V$_2$MnOs$_2$ in I4mm by r²SCAN -> volume 13 A^3/atom
Y3Sc2AlN6 in P4/mmm by HSE -> calculated smallest direct gap 1.027 eV
Mg2Pb5Se2Te5 in R3m by HSE -> calculated energy band gap 0.5 eV
AuSn in Cmcm by r²SCAN -> volume 22 A^3/atom [observed: AuSn (P63/mmc): volume = 22.35 Å³/atom (diffraction)]
ordered Zn$_{0.75}$Cd$_{0.25}$S in P$\bar{4}$3m by GGA-PBEsol (remark: without LO-TO splitting) -> highest-frequency Γ mode without LO–TO splitting 319 cm-1
GaSiP in R3m by r²SCAN -> calculated energy band gap 1.3 eV
ordered HfS$_2$Br$_{1.5}$Cl$_{0.5}$ in P1 by r2SCAN+D3(BJ) (remark: without LO-TO splitting) -> highest-frequency Γ mode without LO–TO splitting 554 cm-1
AgCoSeS in Cm by MACE-MPA-0+D3(BJ) (machine-learned potential) -> formation energy per atom -0.3 eV/atom
Na2Rh in Fm-3m by PET-OMat-S (machine-learned potential) -> lowest Γ-point phonon frequency excluding acoustic modes (imaginary reported as negative) 145.1 cm-1
strontium zincate (SrZnO$_2$) in R$\bar{3}$m by HSE (remark: without LO-TO splitting) -> highest-frequency Γ mode without LO–TO splitting 765 cm-1
Zn$_3$S$_2$Te in R3m by HISS -> calculated smallest direct gap 1.688 eV
ordered In$_{0.75}$Al$_{0.25}$Sb in P$\bar{4}$m2 by TASK -> calculated energy band gap 0.9 eV